With rev-vdW-DF2, we obtain for MoPtTe4 (space group P2/m) an atomic volume of 25.8 Å³/atom.

Calculations on NbIr3 (space group Pm-3m) with r2SCAN meta-GGA yield an atomic volume of 14.9 Å³/atom. When it is measured, the volume is 14.75 Å³/atom (diffraction).

With CHGNet 0.3.0 (machine-learned potential), we obtain for FeN (space group Fm-3m) (remark: not the ground state) an atomic volume of 8.4 Å³/atom. When FeN (F-43m) is measured, the volume is 9.99 Å³/atom (diffraction).

Calculations on cubic Ti2C (+1.6% (110) biaxial strain) with PET-MAD-S 1.6 (machine-learned potential) yield an atomic volume of 13.6 Å³/atom.

With MACE-MPA-0 (machine-learned potential), we obtain for SrPbRu2O6 (space group I-42m, no. 121) (+2.4% (100) biaxial strain) an atomic volume of 13.0 Å³/atom.

Calculations on WC-type NbN with revTPSS yield an atomic volume of 11.0 Å³/atom. Experimentally, it has a volume of 10.44 Å³/atom (diffraction).

Calculations on SrMoO3 (space group Pm-3m, no. 221) (pressure: 20 GPa) with DFT (PBE) yield an atomic volume of 11.7 Å³/atom.

Calculations on In2Ga3AlSb6 (space group P3m1) (-0.5% biaxial strain in the (0001) plane) with r2SCAN meta-GGA yield an atomic volume of 30.8 Å³/atom.

Calculations on rutile ZnF2 (space group P4_2/mnm, no. 136) with DFT (PBE) (remark: doubtful) yield an atomic volume of 12.2 Å³/atom. Experimentally, it has a volume of 11.55 Å³/atom (diffraction).

With rigid-ion Morse (force field), we obtain for rutile GeO2 (space group P42/mnm) (-1% biaxial strain in the (001) plane) an atomic volume of 9.3 Å³/atom. Experimentally, unstrained GeO2 (P42/mnm) has a volume of 9.23 Å³/atom (diffraction).

Calculations on LaScSi2O7 (space group C2, no. 5) (+0.8% (010) biaxial strain) with DFT (PBE) yield an atomic volume of 13.2 Å³/atom.

Calculations on C15 NbCr2 (space group Fd-3m) (+2.4% biaxial strain in the (001) plane) with DFT (PBEsol) yield an atomic volume of 13.7 Å³/atom. In experiments on unstrained NbCr2 (Fd-3m), the volume is 14.13 Å³/atom (diffraction).

With DFT (PBEsol), we obtain for Ta5NbC6 (space group Pmmm, no. 47) (-0.75% (001) biaxial strain) an atomic volume of 10.8 Å³/atom.

With PBE+D3(BJ), we obtain for TaWSSe3 (space group P3m1) (-3% uniaxial strain along [11-20]) an atomic volume of 19.6 Å³/atom.

With DFT (PBEsol), we obtain for Mg5HgS6 (space group P3m1, no. 156) an atomic volume of 23.0 Å³/atom.

With MACE-MPA-0 (machine-learned potential), we obtain for W2Mo5 (space group C2/m, no. 12) (pressure: 7.5 GPa) an atomic volume of 15.4 Å³/atom.

Calculations on BaCuRuAs2 (space group I-4m2, no. 119) with SevenNet-l3i5 (machine-learned potential) yield an atomic volume of 21.1 Å³/atom.

With DFT (PBE), we obtain for V2AlC MAX phase (space group P6_3/mmc, no. 194) (pressure: 3 GPa) an atomic volume of 11.9 Å³/atom.

With PET-OMat-S (machine-learned potential), we obtain for Ni3Cu4 (space group C2/m, no. 12) (uniaxial strain ε = +1.5% along [010]) an atomic volume of 11.3 Å³/atom.

With PET-OMat-S (machine-learned potential), we obtain for NbO2 (space group I4_1/amd, no. 141) (-3% (001) biaxial strain) an atomic volume of 11.8 Å³/atom. When unstrained NbO2 (I41/a) is measured, the volume is 11.68 Å³/atom (diffraction).

Calculations on MgCdZn6O8 (space group Cm, no. 8) with DFT (PBEsol) yield an atomic volume of 12.3 Å³/atom.

Calculations on K2MnS2 (space group Ibam, no. 72) (uniaxial strain ε = -0.8% along [100]) with MACE-MPA-0+D3(BJ) (machine-learned potential) yield an atomic volume of 26.7 Å³/atom. Experiment gives unstrained K2MnS2 (Ibam) a volume of 27.06 Å³/atom (diffraction).

With DFT (PBEsol), we obtain for LaYAl2O6 (space group I-42m, no. 121) (-1.2% (001) biaxial strain) an atomic volume of 10.3 Å³/atom.

With SevenNet-0 (machine-learned potential), we obtain for Mg4NSbCl2 (space group I-4m2, no. 119) an atomic volume of 20.7 Å³/atom.

Calculations on NaScZn4P4 (space group P2/m, no. 10) with PET-OMat-S (machine-learned potential) yield an atomic volume of 18.1 Å³/atom.

Calculations on C14 YOs2 with DFT-LDA yield an atomic volume of 17.3 Å³/atom.

Calculations on InBPSb (space group R3m) with DFT (PBEsol) yield an atomic volume of 21.5 Å³/atom.

With DFT-LDA, we obtain for SnZnO2 (space group P4/nmm, no. 129) an atomic volume of 14.2 Å³/atom.

With DFT-LDA, we obtain for CsCl-type MgPd an atomic volume of 15.1 Å³/atom. Measurements on it find a volume of 15.19 Å³/atom (diffraction).

With DFT (PBEsol), we obtain for TaVS5 (space group I4mm) (at 1.5 GPa) an atomic volume of 30.1 Å³/atom.

Calculations on Ruddlesden-Popper Sr2TiO4 (space group I4/mmm, no. 139) (-2% (110) biaxial strain) with PW91 yield an atomic volume of 13.6 Å³/atom. Experiment gives unstrained Sr2TiO4 (I4/mmm) a volume of 13.58 Å³/atom (diffraction).

With DFT (PBE), we obtain for OsSe2 (space group Pnnm, no. 58) an atomic volume of 19.6 Å³/atom. In the lab, OsSe2 (Pa-3) shows a volume of 17.52 Å³/atom (diffraction).